{"formula": "YSc2InN4", "sg": "Imma", "xc": "SevenNet-l3i5 (machine-learned potential)", "bulk modulus B_0 [GPa]": 173}
{"formula": "Li3PTe2Se2", "sg": "No. 7", "xc": "r2SCAN meta-GGA", "bulk modulus B_0 [GPa]": 24}
{"formula": "wurtzite mercuric selenide", "xc": "r2SCAN meta-GGA", "bulk modulus B_0 [GPa]": 50, "experimental value": "HgSe (F-43m): bulk modulus = 50 GPa"}
{"formula": "HfTiSe4", "sg": "No. 74", "xc": "MACE-MPA-0 (machine-learned potential)", "bulk modulus B_0 [GPa]": 32}